Crystal	Space group	Method	Result	measured
La10 O1 Se14	I41/acd	PBE0	computed band gap 3.0 eV	-
D022 VPt3	I4/mmm	vdW-DF2	formation energy -0.4 eV per atom	formation enthalpy = -110 kJ/mol, or -0.284 eV/atom (direct synthesis calorimetry at 1473 K)
Ti2InC MAX phase	-	r2SCAN	formation energy -0.8 eV per atom	-
C15 ScAl2	Fd-3m	revPBE+D3	formation energy -0.5 eV per atom	formation enthalpy = -141.6 kJ/mol (reaction calorimetry)
lutetium nickel borocarbide (LuNi2B2C)	I4/mmm	HSE06	Debye temperature 454 K	Debye temperature = 360 K (calorimetric, specific heat)
rhombohedral perovskite cesium germanium tribromide	-	HSEsol	formation energy -1.2 eV per atom	-
K1 O6 Te2 Y1	Pnma	LAK	volume 18 Å³ per atom	volume = 17.39 Å³/atom (298 K, diffraction)
Sn3 Y5	P63/mcm	PBE+D3	lattice constant a 8.885 Å; lattice constant c 6.481 Å	a = 8.902, c = 6.536 Å (precipitate in Ti alloy)